First-principles data

- Sr4Ca3Co4Sn(PO4)8 (space group P1), carriers: holes: HSE06 with spin-orbit coupling where it matters, averaged at 300 K, over all directions (remark: without spin-orbit coupling) direction-averaged hole mass from HSE06 21.16 m_e
- monoclinic Sc5SnTe5 (space group C2/m, no. 12): DFT-r2SCAN magnetic moment 0.00 Bohr magnetons per atom
- monoclinic Ni3In2O8 (space group C2/m, no. 12), neutral point defect V_O, O-rich growth conditions: DFT-r2SCAN formation energy 1.89 eV
- X2-Lu2SiO5: the study of doping limits (r2SCAN, against HSE06's band edges) upper limit of the Fermi level under n-type doping, measured down from the CBM 0.46 eV
- monoclinic Be35ReO36 (space group Cm, no. 8): DFT-r2SCAN (remark: the magnetic order is undecided) magnetic moment 0.01 Bohr magnetons per atom
- monoclinic MgScAlO4 (space group P2/m, no. 10), element: O: DFT-r2SCAN O vacancy formation energy E_vac at the surface 6.54 eV
- rhombohedral Y2Rh3Ge (space group R-3m, no. 166), (20-25) facet: DFT-r2SCAN E_surf 1.59 J/m^2
- monoclinic Cu2CdSiTeS3 (space group Cm, no. 8): DFT-HSE06 magnetic moment 0.00 Bohr magnetons per atom
- cubic CaPb3Te4 (space group Pm-3m, no. 221): DFT-r2SCAN computed bandgap energy 1.15 eV
- α-SrTa2O6, (201) facet: DFT-r2SCAN E_surf 0.97 J/m^2
- tetragonal LaPd2B2C (space group I4/mmm, no. 139), (112) facet: DFT-r2SCAN vacuum work function 3.64 eV
- AgMgGaTe3 (space group Cc), (010) surface: r2SCAN+rVV10 E_surf 0.39 J/m^2
- trigonal As2Te (space group P-3m1, no. 164): r2SCAN+D4 equilibrium crystal shape (ECS) elongation 1, ECS flatness 1.59, fraction of the Wulff shape covered by the predominant {hkl} family 50 %, mean surface energy of the equilibrium morphology 0.26 J/m^2, formation energy of a 5 nm nanoparticle 0.109 eV per atom, sphericity of the equilibrium crystal shape 0.86
- Cu2HgGeTe2S2 (space group Fmm2), Cu vacancy: a hydrogen-like model (on r2SCAN's band mass) (remark: a hydrogen-like estimate) acceptor transition level of the defect above the valence band maximum (HSE06) 0.02 eV, HSE06 energy separation between the deepest defect level and the nearest band edge 0.02 eV
- LiEuCu2P2 (space group P-3m1): DFT-r2SCAN computed bandgap energy 0.00 eV
- orthorhombic CaMoO3, bands: r2scan: DFT-r2SCAN frontier d-band width W 3.04 eV, dominant hopping parameter t for the frontier d bands 0.378 eV, spread in frontier d-orbital energies εd 0.24 eV
- Cu2Hg3S4 (space group C2/c): derived from HSE06, and from the study of doping limits (r2SCAN, against HSE06's band edges) separation of the n-type and p-type Fermi-level pinning energies 0.55 eV
- triclinic ScCd8Al7Sb8Te8 (space group P1, no. 1), (011) facet: DFT-r2SCAN (remark: may be polar) E_surf 0.52 J/m^2
- monoclinic GeSi2O6 (space group C2, no. 5): PBE0 volume 13.3 A^3/atom
- monoclinic La6Ir3Ga (space group P2_1/m, no. 11), (10-1) facet: DFT-r2SCAN E_surf 0.71 J/m^2
- rhombohedral Ba3SeO6 (space group R-3, no. 148), start: r²SCAN: GW (G0W0@r2SCAN) computed bandgap energy 5.27 eV
- MAX-phase Ti2AlN: r2SCAN+rVV10 E_f -1.33 eV per atom
- monoclinic Ca2Mn3O8 (space group C2/m, no. 12), (31-1) facet: PET-MAD, on structures that it relaxed and DFT didn't (remark: on (31−1), C next to Mn, H to Mn and O) MLIP activation barrier Ea for CH4 dissociation from the gas phase at MLIP-optimized geometries 1.25 eV, ΔE‡(CH4* dissociation, MLIP//MLIP) 1.55 eV, transition-state energy ETS for dissociative adsorption of CH4 (ML force field for both relaxation and energies) 1.25 eV
- La3Co2Sn7 (space group Cmmm): DFT-PBEsol volume 23.8 A^3/atom [experiment: volume 24.28 Å³/atom (diffraction)]